Calculated properties

When the (110) face of antifluorite K₂PtCl₆ (6.9 Å slab) is calculated with PBE0@PBE, the calculated smallest direct gap is 4.273 eV. We ran GGA-PBEsol on the (11-20) surface of In4AlP3As2 (space group R3m) (8.3 Å film) and found that its calculated smallest direct gap is 1.289 eV. When a (0001) thin film of Al₂O₃ (≈9 Å thick, Al → In substitution at the outermost Al sites) is calculated with HSE, the calculated smallest direct gap is 3.454 eV. When the (001) surface of rock-salt CaSe (space group Fm-3m) (11.9 Å film) is calculated with HSE06@PBE, the calculated smallest direct gap is 3.378 eV. As measured, bulk CaSe (Fm-3m) has a smallest direct gap of 4.9 eV.